Simulation summary

Task: estimate the r2SCAN meta-GGA result for rhombohedral V6WO12 [No. 148].
Answer: shear modulus μ 84 GPa and E-modulus 222 GPa

Q: What does r2SCAN+rVV10 give for hexagonal MgV2Se3 [No. 194]?
A: The shear modulus μ is 49 GPa and the E-modulus is 123 GPa.

Task: estimate the r2SCAN+rVV10 result for trigonal Be4As2S [No. 156].
Answer: shear modulus μ 66 GPa and E-modulus 158 GPa

Task: estimate the r2SCAN meta-GGA result for hexagonal TiS [No. 187].
Answer: shear modulus μ 107 GPa and E-modulus 259 GPa

Task: estimate the r2SCAN+rVV10 result for tetragonal Tl5Te2I [No. 140].
Answer: shear modulus μ 13 GPa and E-modulus 32 GPa

Q: What does r2SCAN meta-GGA give for Mg2Mn3Ga [R-3m]?
A: The shear modulus μ is 49 GPa and the E-modulus is 116 GPa.

Q: What does r2SCAN meta-GGA give for D8₈ Mn5Si3?
A: The shear modulus μ is 88 GPa and the E-modulus is 219 GPa.

Task: estimate the r2SCAN+U result for FeMoO3 [R-3].
Answer: shear modulus μ 71 GPa and E-modulus 187 GPa

Q: What does r2SCAN meta-GGA give for monoclinic Li2AgF6 [No. 14]?
A: The shear modulus μ is 14 GPa and the E-modulus is 37 GPa.

Q: What does r2SCAN meta-GGA give for Ba4Be4Si19 [P-43n]?
A: The shear modulus μ is 62 GPa and the E-modulus is 147 GPa.

Q: What does r2SCAN+U give for monoclinic Cu2Mg3MnV4O16 [No. 12]?
A: The shear modulus μ is 58 GPa and the E-modulus is 150 GPa.

Q: What does r2SCAN+rVV10 give for trigonal Na2MgSc2Te5 [No. 156]?
A: The shear modulus μ is 20 GPa and the E-modulus is 50 GPa.

Q: What does r2SCAN meta-GGA give for tetragonal Mn4Ir2Pd4Si [No. 107]?
A: The shear modulus μ is 76 GPa and the E-modulus is 198 GPa.

Task: estimate the r2SCAN+U result for perovskite CaMoO3.
Answer: shear modulus μ 83 GPa and E-modulus 216 GPa

Task: estimate the r2SCAN meta-GGA result for hexagonal Zr3Fe3Ga2Si [No. 189].
Answer: shear modulus μ 73 GPa and E-modulus 184 GPa

Task: estimate the r2SCAN meta-GGA result for orthorhombic AlO(OH) [No. 29].
Answer: shear modulus μ 148 GPa and E-modulus 351 GPa
In the lab, AlO(OH) (Pmn21) shows a shear modulus of 145.2 GPa (single crystal, Brillouin scattering).

Q: What does r2SCAN meta-GGA give for rhombohedral CsHgTeO3 [No. 166]?
A: The shear modulus μ is 8 GPa and the E-modulus is 23 GPa.

Q: What does GGA-PBEsol give for Nb4Mn6CoSi [P-3m1]?
A: The shear modulus μ is 112 GPa and the E-modulus is 295 GPa.

Task: estimate the r2SCAN meta-GGA result for orthorhombic Zr4PtGa3 [No. 38].
Answer: shear modulus μ 61 GPa and E-modulus 159 GPa

Task: estimate the r2SCAN+rVV10 result for orthorhombic ZnGaTe2I [No. 20].
Answer: shear modulus μ 18 GPa and E-modulus 46 GPa

Task: estimate the r2SCAN meta-GGA result for tetragonal LuCo [No. 141].
Answer: shear modulus μ 35 GPa and E-modulus 91 GPa

Task: estimate the r2SCAN meta-GGA result for rhombohedral AcNi2Ge [No. 166].
Answer: shear modulus μ 30 GPa and E-modulus 82 GPa

Task: estimate the r2SCAN meta-GGA result for monoclinic YCoIn2 [No. 10].
Answer: shear modulus μ 36 GPa and E-modulus 93 GPa

Task: estimate the r2SCAN+rVV10 result for cubic PdHg4 [No. 229].
Answer: shear modulus μ 30.6 GPa and E-modulus 80.2 GPa

Q: What does r2SCAN meta-GGA give for tetragonal VPd5Cu2 [No. 123]?
A: The shear modulus μ is 67 GPa and the E-modulus is 180 GPa.

Q: What does r2SCAN meta-GGA give for orthorhombic CrMn2Co3B3 [No. 51]?
A: The shear modulus μ is 159 GPa and the E-modulus is 387 GPa.

Task: estimate the r2SCAN meta-GGA result for Rh5BeAl4 [P4/mmm].
Answer: shear modulus μ 120 GPa and E-modulus 303 GPa

Task: estimate the r2SCAN+U result for tetragonal LiCoRuO4 [No. 91].
Answer: shear modulus μ 55 GPa and E-modulus 144 GPa

Q: What does r2SCAN meta-GGA give for orthorhombic BaRuF5 [No. 19]?
A: The shear modulus μ is 19 GPa and the E-modulus is 50 GPa.

Task: estimate the r2SCAN meta-GGA result for V-phase Sc2AlSi2.
Answer: shear modulus μ 80.3 GPa and E-modulus 193 GPa

Task: estimate the r2SCAN meta-GGA result for cubic Ti4Cu8Al3Sn [No. 221].
Answer: shear modulus μ 57 GPa and E-modulus 151 GPa

Task: estimate the r2SCAN+rVV10 result for tetragonal MgHg4Zn3S8 [No. 81].
Answer: shear modulus μ 21 GPa and E-modulus 57 GPa